First-principles data

Task: estimate the PBE+D3(BJ) result for ordered Hf0.5Zr0.5Br1.5Cl2.5 (P1).
Answer: mixing energy relative to HfZrCl8 and HfZrBr8 in the P2 structure 2.505 meV per atom

Task: estimate the r2SCAN result for CdMgTe2 (P-4m2).
Answer: electron band mass 0.16 m₀

Task: estimate the PBEsol result for rock salt indium nitride.
Answer: cell volume per atom 12.8 Å^3/atom
In the lab, InN (P63mc) shows a volume of 15.39 Å³/atom (diffraction).

Task: estimate the HSE06@PBE result for an isolated sheet of ordered In0.5Al0.5Te (remark: doubtful).
Answer: ionization potential (IP) 5.38 eV

Q: What does vdW-DF-cx give for WTaSe4 (P-6m2)?
A: The density of states N(E) averaged over approximately E_F ± 0.4 eV is 0.367 states/eV per atom.

Task: estimate the PBEsol result for the (101) surface of Bi2O2Te (I4/mmm) (3.8 Å film).
Answer: ionization potential (IP) 4.62 eV

Q: What does HSE06 give for the point defect P_O (5-fold site) in ordered Rb0.5Na0.5HO (Pm) (+1% biaxial strain in the (001) plane (indexed on the ordered cell), 1 in 12)?
A: The calculated HOMO-LUMO energy gap ΔE_HL is 1.698 eV, the total magnetic moment per cell is 1 Bohr magnetons and the largest single-site spin moment (m_max) is 0.084 Bohr magnetons.

Q: What does MACE-MPA-0+D3(BJ) (machine-learned potential) give for brucite H2MgO2 (P-3m1)?
A: The G_Hill is 47.57 GPa, the Young's modulus (Voigt–Reuss–Hill average) is 115.2 GPa, the C11 is 178.4 GPa, the C12 is 54.30 GPa, the C13 is 18.35 GPa and the C33 is 96.66 GPa.
In experiments on H2MgO2 (P-3m1), the shear modulus is 33.4 GPa (Brillouin elastic constants), the C11 is 156.7 GPa (brucite, trigonal, single crystal, 300 K, Brillouin scattering), the C12 is 44.4 GPa (brucite (CdI2-type, trigonal), single crystal, 300 K, Brillouin spectroscopy), the C13 is 12 GPa (brucite, trigonal, single crystal, 300 K, Brillouin scattering) and the C33 is 46.3 GPa (brucite, trigonal, single crystal, 300 K, Brillouin scattering).